{"formula": "WSSe", "sg": "Imm2, #44", "case": "free-standing 2D crystal, 1 monolayer", "xc": "rev-vdW-DF2", "calculated band gap [eV]": 1.65, "measured": "WSSe (P3m1): optical gap = 1.84 eV (film, 1 layer, photoluminescence band centre)"}
{"formula": "KFe₂As₂", "sg": "I4/mmm, #139", "xc": "PBE", "density of states within about 0.2 eV of the Fermi level [states/eV per atom]": 0.817, "spin polarisation near the Fermi level [%]": -67.15, "largest spin moment on one atom [μB]": 0.887}
{"formula": "InGaAsBi", "sg": "R3m, #160", "xc": "PET-OMat-S+D3(BJ) (machine-learned potential)", "bulk modulus [GPa]": 46}
{"formula": "TiMo(001)", "sg": "P2₁/m, #11", "case": "5.1 Å thick film", "xc": "PBEsol", "density of states within about 0.2 eV of the Fermi level [states/eV per atom]": 1.841}
{"formula": "PtAgCu₃", "sg": "R3m, #160", "case": "neutral Pt on the Ag site, 35-atom supercell, elemental reference states", "xc": "r2SCAN+SOC", "remark": "doubtful: it includes the strain energy of another functional's geometry", "formation energy [eV]": -0.12}
{"formula": "CaPbMo₂O₈", "sg": "I4̄, #82", "case": "neutral Cu interstitial defect, calculated in a cell of 24 atoms", "xc": "r2SCAN+rVV10", "net spin moment of the cell [μB]": 1, "largest spin moment on one atom [μB]": 0.354}
{"formula": "AgCd₂AlTe₄", "sg": "Pmm2, #25", "case": "Bi replacing Te (next to 1 Ag, 1 Al and 2 Cd), site fraction 1/16", "xc": "r2SCAN", "lattice constant a [Å]": 4.475, "lattice constant b [Å]": 9.116, "lattice constant c [Å]": 6.516, "mean distance from the doped site to its 4 nearest neighbours [Å]": 2.777, "change in volume per atom [%]": 0.043}
{"formula": "Pt₂S₂SeTe", "sg": "Pm, #6", "case": "neutral Te self-interstitial, calculated in a cell of 24 atoms", "xc": "r2SCAN", "remark": "doubtful: the k-mesh, or the interpolation on it, may be too coarse", "density of states within about 0.4 eV of the Fermi level [states/eV per atom]": 0.285}
{"formula": "ordered W₀.₅Mo₀.₅Se₂", "sg": "P6̄m2, #187", "case": "As replacing Se (next to 3 Mo), site fraction 1/16", "xc": "rVV10", "lattice constant a [Å]": 3.360, "lattice constant c [Å]": 13.03, "mean distance from the doped site to its 3 nearest neighbours [Å]": 2.581, "change in volume per atom [%]": -0.513}
{"formula": "WPt₆Al₆", "sg": "Cm, #8", "case": "neutral missing Al atom (site 2 of 4), 26-atom supercell, elemental reference states", "xc": "PBE", "remark": "doubtful: it includes the strain energy of another functional's geometry", "formation energy [eV]": 2.38}
{"formula": "yttrium orthotantalate (YTaO₄)", "sg": "P2/c, #13", "xc": "LDA", "shortest distance between two atoms [Å]": 1.855}
{"formula": "HgMnO₃", "sg": "Pm3̄m, #221", "xc": "r2SCAN", "remark": "doubtful", "density of states within about 0.4 eV of the Fermi level [states/eV per atom]": 0.160, "spin polarisation near the Fermi level [%]": 19.34}
{"formula": "Mg₂HfZrTi₂O₁₀", "sg": "Cm, #8", "xc": "SCAN", "remark": "doubtful: it includes the strain energy of another functional's geometry", "energy of mixing from MgZrTiO5 and MgHfTiO5 in the Amm2 structure [meV/atom]": 0.149}
{"formula": "Zn₂SnGeO₆", "sg": "R3, #146", "case": "Au replacing Zn (3-fold site), site fraction 1/8", "xc": "PBE+D3", "net spin moment of the cell [μB]": 1, "largest spin moment on one atom [μB]": 0.486}
{"formula": "A15 trivanadium silicide", "sg": "Pm3̄n, #223", "case": "Ge replacing Si, site fraction 1/8", "xc": "PET-OMAD-S (machine-learned potential)", "substitution energy [eV]": 0.55}
{"formula": "Cd₂HgZn₂Te₅", "sg": "Cm, #8", "xc": "Stillinger-Weber (force field)", "bulk modulus [GPa]": 48}
{"formula": "ZrNbC2", "sg": "R-3m", "case": "(11-20) surface, 8.0 Å film", "xc": "PBEsol", "density of states within about 0.2 eV of the Fermi level [states/eV per atom]": 0.294}
{"formula": "NbSiAs", "sg": "P4/nmm, #129", "xc": "PBEsol", "formation energy [eV per atom]": -0.68}
{"formula": "Bi₄AsTeSe₃Br", "sg": "Cm, #8", "xc": "PBE+D3", "remark": "doubtful: it includes the strain energy of another functional's geometry", "formation energy [eV per atom]": -0.29}
{"formula": "Hf₃Si₃N₈", "sg": "R3, #146", "xc": "PBE", "lattice constant a [Å]": 9.249, "lattice constant c [Å]": 6.713}
{"formula": "molybdic oxide (MoO₃)", "sg": "P6/mmm, #191", "xc": "r2SCAN", "formation energy [eV per atom]": -1.96, "measured": "MoO3 (orthorhombic MoO3 type, Pnma): formation enthalpy = -180.3 kcal/mol, or -1.955 eV/atom (298 K)"}
{"formula": "Ga₂NAs(112̄0)", "sg": "R3m, #160", "case": "3.6 Å thick film", "xc": "PBE", "calculated smallest direct gap [eV]": 2.143}
{"formula": "InGa₂P₂Sb(100)", "sg": "I4̄m2, #119", "case": "8.2 Å thick film", "xc": "r2SCAN", "electron affinity [eV]": 3.98}
{"formula": "Be₃ZnO₄", "sg": "Amm2, #38", "xc": "PBEsol", "lowest optical phonon at the zone centre (negative if imaginary) [cm⁻¹]": 103.9, "mean electronic relative permittivity": 3.358}
{"formula": "SnGeSi6C8", "sg": "Cm", "xc": "GFN1-xTB (tight binding)", "bulk modulus [GPa]": 195}
{"formula": "Sr2CaTeO6", "sg": "P21/c", "case": "N substituting for O (site 3 of 3), 8.33% N", "xc": "mBJ", "net spin moment of the cell [μB]": 1, "largest spin moment on one atom [μB]": 0.588}
{"formula": "SnPbF₄", "sg": "P4/mmm, #123", "xc": "PBEsol", "remark": "doubtful: the cell and its end members may not have kept one structure", "energy of mixing from PbF2 and SnF2 in the Fm-3m structure [meV/atom]": 0.333}
{"formula": "lithium fluoride (LiF)", "sg": "Fm3̄m, #225", "xc": "PBE", "calculated widest gap near the Fermi level [eV]": 8.829, "calculated gap between filled and empty levels [eV]": 8.829, "measured": "band gap = 14.2 eV"}
{"formula": "Ge₃SSeTe", "sg": "P3m1, #156", "xc": "HSE06", "remark": "doubtful: the step to a band edge, which was taken from another method's bands, may not hold here", "calculated band gap [eV]": 0.31}
{"formula": "SrAlGe(112̄0)", "sg": "P6̄m2, #187", "case": "6.4 Å thick film", "xc": "PBEsol", "surface energy [J/m²]": 0.94}
{"formula": "ordered Mg₀.₅Zn₀.₅O", "sg": "P4̄m2, #115", "xc": "PBEsol", "shear modulus (Hill average) [GPa]": 42.42, "Young's modulus (Hill average) [GPa]": 114.9, "elastic constant C11 [GPa]": 213.0, "elastic constant C12 [GPa]": 69.61, "elastic constant C13 [GPa]": 117.6, "elastic constant C33 [GPa]": 147.7}
{"formula": "B1 lutetium monosulfide(110)", "case": "11.3 Å thick film", "xc": "PBE", "remark": "doubtful", "density of states within about 0.2 eV of the Fermi level [states/eV per atom]": 0.467}